Simulation summary

the scandium bismuth oxide Sc9Bi5O5 (P-1, #2) was studied in r2SCAN+rVV10, where its formation energy per atom equals -2.16 eV per atom. Within r2SCANh, Ag1 Al8 Bi22 La1 O48 (Pm, #6) is found to have a theoretical band gap E_g of 1.62 eV. LaCoO3 (P21/m) was studied in r2SCAN+U, where its K_0 equals 157 GPa. Experimentally, LaCoO3 (R-3c) has a bulk modulus of 135 GPa (powder, 290 K, neutron diffraction to 6 GPa). Within r2SCAN, the (100) surface plane of calcium magnesium hafnium oxide Ca5MgHfO8 (Immm, #71) is found to have a surface formation energy of 1.36 J m-2. Within r2SCAN, intermetallic Pt5Hg2Al (P4/mmm, #123) is found to have a formation energy per atom of -0.33 eV per atom. vanadium monosulfide (VS) (P1, #1) was studied in r2SCAN, where its net spin moment equals 0.00 μ_B/atom. Within DD-r2SCANH with spin-orbit coupling, Al2 Ga2 Ge1 Sb2 Te1 (C2, #5) is found to have a theoretical band gap E_g of 1.16 eV. Within RPBE, the (10-10) surface of Pd3Pt3Sn2Si (P-62m) (remark: on (10−10), nearest to Pd and Sn) is found to have a RPBE activation energy for CO2 dissociation from the gas phase of 1.93 eV, a CO2 dissociation TS energy (RPBE) of 1.93 eV and a RPBE energy of CO2 fragments coadsorbed on neighboring sites of 1.05 eV. Hg8 Mg2 S9 Se1 (P1, #1) was studied in DD-RSH-CAM with spin-orbit coupling, where its theoretical lowest direct band-to-band transition energy minus band gap in DD-RSH-CAM equals 0.16 eV. the intermetallic NiPt3Zn4 (114) surface (I4/mmm, #139) was studied in RPA, on RPBE's structures, where its H adsorption energy (RPA) equals -0.46 eV. Within r2SCANh, Ag2S (P212121) is found to have a net spin moment of 0.00 μ_B/atom. I2 Pd2 Se1 (I4_1/amd, #141) was studied in HSE06, where its theoretical band gap E_g equals 1.53 eV. Within r2SCAN+D4, the (100) surface plane of antimony selenobromide (SbSeBr) (Pnma, #62) is found to have a surface formation energy of 0.19 J m-2. Within r2SCAN, the (001) surface of Ag4In4(TeO4)(SO4)7 (Cm) (remark: may be polar) is found to have a surface formation energy of 0.64 J m-2. InMo(PO4)3 (R-3) was studied in r2SCAN, where its K_0 equals 52 GPa. In2Cr3O12 (P213) was studied in r2SCAN, where its K_0 equals 42 GPa.